Simulation summary

crystal & symmetry & functional & largest share of its atoms other than O and H that dissolve or leave as gas at pH 0 from 1.23 to 1.8 V [%] & volume of the solids with oxygen that it turns into where it is least stable at pH 0 from 1.23 to 1.8 V, over its own & largest driving force to decompose in water at pH 0 from 1.23 to 1.8 V [eV per atom] \\
\hline
MnWO5 & P-1, triclinic & a Pourbaix diagram (r²SCAN+rVV10, with tabulated energies of ions and oxides) & 50 & 0.7 & 0.15 \\
NiAs2O6 & P-31m, trigonal & a Pourbaix diagram (r²SCAN+U, with tabulated energies of ions and oxides) & 100 & 0.0 & 0.13 \\